Computed values

PBEsol run on tin carbide (SnC) (P63mc, no. 186) finished: volume = 16 Å³ per atom
LDA run on FeNiSi2 (P21, no. 4), (001) in-plane biaxial strain of -4.5% finished: energy relative to the unstrained cell = 63.31 meV/atom, mean in-plane stress, positive in tension = -22.44 GPa
PBEsol run on cubic zinc(II) selenide finished: density = 5.374 g/cm³, mean distance to the nearest neighbour = 2.438 Å, lattice constant a = 5.630 Å, mean distance from the Se site to its 4 nearest neighbours = 2.438 Å; vs lab value: density 5.266 g/cm³, a = 5.667 Å (cubic)
LDA (VWN) run on AlSb (F-43m) finished: hole mass (harmonic mean over directions) = 0.150 m_e; vs lab value: hole mass 0.39 m_e
PET-MAD-S 1.6 (machine-learned potential) run on AlB4N5 (R3m) finished: lowest optical phonon at the zone centre (negative if imaginary) = 175.0 cm⁻¹
LDA run on cassiterite (stannic oxide) finished: hole mass (harmonic mean over directions) = 1.351 m_e
PBEsol run on CSi5N8 (I-4, no. 82) (remark: doubtful) finished: hole mass (harmonic mean over directions) = 1.422 m_e
PBE+D3(BJ) run on WSSe (P-6m2, no. 187) finished: calculated smallest direct gap = 1.529 eV; vs lab value: WSSe (alloy, P63/mmc): optical gap 1.77 eV (1 layer, micro-photoluminescence peak)
PET-OMat-S (machine-learned potential) run on RuNi3Si8 (C2/m) finished: bulk modulus = 158 GPa
LDA run on MgZnCu (Imma, no. 74) finished: density of states within about 0.2 eV of the Fermi level = 0.229 states/eV per atom
PET-OMAD-S (machine-learned potential) run on Li2AuSn (F-43m, no. 216), external pressure of 5 GPa finished: volume = 16 Å³ per atom; vs lab value: Li2AuSn (F-43m) at ambient pressure: volume 16.68 Å³/atom (diffraction)
r2SCAN run on GeSi5 (Cm, no. 8), (001) in-plane biaxial strain of -1.2% finished: longest distance from Ge to its first shell of neighbours = 2.433 Å, strain normal to the (001) plane = 0.623 %
MACE-MPA-0 (machine-learned potential) run on VNb2CN2 (P-6m2, no. 187) finished: shear modulus (Hill average) = 104.0 GPa, Young's modulus (Hill average) = 278.3 GPa, elastic constant C11 = 449.9 GPa, elastic constant C12 = 190.9 GPa, elastic constant C13 = 192.1 GPa, elastic constant C33 = 526.8 GPa
SevenNet-l3i5 (machine-learned potential) run on zinc-blende indium(III) arsenide, (110) in-plane biaxial strain of +1.5% finished: volume = 30 Å³ per atom; vs lab value: unstrained InAs (F-43m): volume 27.79 Å³/atom (diffraction)
GW (G₀W₀@PBEsol) run on lonsdaleite (C) (P63/mmc), at 2 GPa finished: calculated band gap = 4.5 eV; vs lab value: C (diamond II, Fd-3m) at ambient pressure: band gap 5.47 eV
HSE06@PBE run on ZnGeBr6, isolated sheet finished: calculated band gap = 2.6 eV